- CsLaSe2O8 (P-3m1): hybrid DFT (HSE06) calculated minimum direct band gap 6.201 eV
- Ca2LaNbO6 (I4/m, tetragonal): hybrid DFT (HSE06) calculated minimum direct band gap 4.670 eV
- ordered CuScS0.5Te1.5 (C2, monoclinic), (100) in-plane biaxial strain of +0.5%: hybrid DFT (HSE06) calculated minimum direct band gap 1.112 eV, elastic strain energy 0.337 meV atom⁻¹, mean in-plane stress (negative in compression) 0.447 GPa
- CsRbAuBi (Ama2): GAM calculated minimum direct band gap 0.670 eV
- CaMg2Bi2 (P-3m1), -1.5% biaxial strain in the (0001) plane: vdW-DF3-opt2 calculated minimum direct band gap 0.727 eV
- CaHfGeO5 (C2/c, monoclinic), (001) in-plane biaxial strain of +1%: DFT-PBEsol calculated minimum direct band gap 3.642 eV
- WO3 (tungstic oxide) (Pbcn, orthorhombic), at 3 GPa: M08-SO calculated minimum direct band gap 5.978 eV; vs experimental value: WO3 (P21/c) at ambient pressure: smallest direct gap 3.5 eV (direct optical gap, photoelectrochemical)
- ordered Mg0.25Zn0.75O (P-4m2, tetragonal), in the CdZn3O4 lattice: BLYP calculated minimum direct band gap 1.067 eV; vs experimental value: Mg0.25Zn0.75O (alloy, wurtzite, P63mc): band gap 3.8 eV (film, 300 K, optical absorption)
- Y3O4I (P4/mmm, tetragonal): hybrid DFT (HSE06) calculated minimum direct band gap 2.964 eV, directionally averaged hole effective mass (harmonic mean) 1.116 m_e
- K2Ca2SbBi (P4mm, tetragonal): hybrid DFT (HSE06) calculated minimum direct band gap 1.851 eV, Hill shear modulus 9.73 GPa, Young's modulus (Voigt–Reuss–Hill average) 24.87 GPa, elastic tensor component C11 38.56 GPa, elastic tensor component C12 3.41 GPa, elastic tensor component C13 13.36 GPa
- SrMg3SnN4 (Cm, monoclinic), (001) in-plane biaxial strain of +2.25%: DFT-PBEsol calculated minimum direct band gap 1.006 eV
- Cd4BeSe2Te3 (Imm2, orthorhombic): DFT (r2SCAN) calculated minimum direct band gap 1.128 eV
- Au2HgSnSSe3 (Cm): hybrid DFT (HSE06) (remark: doubtful: the k-points may have missed a band edge, or a crossing of bands) calculated minimum direct band gap 0.290 eV
- Ba2LaNbO6 (C2/m), -1% uniaxial strain along [100]: LC-ωPBE calculated minimum direct band gap 10.19 eV, elastic strain energy 0.853 meV atom⁻¹, uniaxial stress (+ tensile, − compressive) -1.708 GPa
- B3 aluminium arsenide: GW (G₀W₀@HSE06) calculated minimum direct band gap 3.361 eV; vs experimental value: smallest direct gap 3.02 eV (at room temperature)
- Al2WO6 (P-31m, trigonal), at 2.5 GPa: hybrid DFT (HSE06) calculated minimum direct band gap 4.305 eV
- KNa2VO4 (I-42m), at 7.5 GPa: DD-PBE0 calculated minimum direct band gap 7.561 eV
- rock-salt cadmium(II) oxide, (001) in-plane biaxial strain of -1.2%: HISS calculated minimum direct band gap 3.435 eV, elastic strain energy 2.668 meV atom⁻¹, mean in-plane stress (negative in compression) -2.868 GPa; vs experimental value: CdO (Fm-3m): smallest direct gap 2.26 eV (polycrystal, optical, degenerate n-type, annealed at 900 C, Burstein-shifted, photocurrent spectroscopy)
- KHS (potassium bisulfide) (P21/m, monoclinic), (001) in-plane biaxial strain of -2.4%: BEEF-vdW calculated minimum direct band gap 3.482 eV
- 2H delafossite silver aluminum oxide, (0001) in-plane biaxial strain of -1%: r²SCAN0 calculated minimum direct band gap 5.190 eV
- Cu2CdSiS2Se2 (Fmm2, orthorhombic), at 0.5 GPa: hybrid DFT (HSE06) calculated minimum direct band gap 1.911 eV
- cubic perovskite potassium tantalum oxide, (110) in-plane biaxial strain of -0.75%: DD-r²SCANH calculated minimum direct band gap 4.638 eV; vs experimental value: unstrained KTaO3 (Pm-3m): smallest direct gap 4.15 eV (295 K, spectroscopic ellipsometry)
- Si3Ge2Sn (P3m1), -1.6% uniaxial strain along [0001]: hybrid DFT (HSE06) calculated minimum direct band gap 0.552 eV, elastic strain energy 2.979 meV atom⁻¹, uniaxial stress (+ tensile, − compressive) -2.625 GPa
- C (carbon) (Fd-3m, cubic), +1.12% [001]/[110] shear strain: hybrid DFT (HSE06) calculated minimum direct band gap 6.851 eV, elastic strain energy 1.327 meV atom⁻¹, τ 6.811 GPa; vs experimental value: unstrained C (diamond, Fd-3m): smallest direct gap 7.02 eV (single crystal, 295 K, type IIb, optical)
- BaSn2O3 (Imma): DFT (r2SCAN) calculated minimum direct band gap 1.107 eV
- hexagonal cadmium(II) selenide, at 1 GPa: hybrid DFT (HSE06) calculated minimum direct band gap 1.609 eV; vs experimental value: CdSe (α, P63mc) at ambient pressure: band gap 1.74 eV (298 K)
- rhombohedral Bi2Te3 (R-3m), -1.2% uniaxial strain along [1-100]: HISS calculated minimum direct band gap 1.003 eV; vs experimental value: unstrained Bi2Te3 (R-3m): smallest direct gap 0.18 eV
- ilmenite-type zinc metagermanate (R-3, rhombohedral): MN15-L calculated minimum direct band gap 3.552 eV
- Li3Sc3Ag3Al2Ga (Imm2, orthorhombic): mTASK calculated minimum direct band gap 0.430 eV
- Ca2MgPAs (Cmc21, orthorhombic): hybrid DFT (HSE06) calculated minimum direct band gap 2.269 eV
- NaC2Se2 (C2/m, monoclinic): PBEsol+D3 calculated minimum direct band gap 0.925 eV
- monoclinic indium orthotantalate: hybrid DFT (HSE06) calculated minimum direct band gap 5.486 eV